Calculated properties

Np2Se5 (space group P42/nmc) was studied in GGA-PBEsol, where its lattice constant a equals 5.396 Å, its lattice constant c equals 10.31 Å, its density equals 9.608 g/cm³ and its mean distance to the nearest neighbour equals 2.735 Å. When it is measured, a = 5.449, c = 10.643 Å (100 K, diffraction).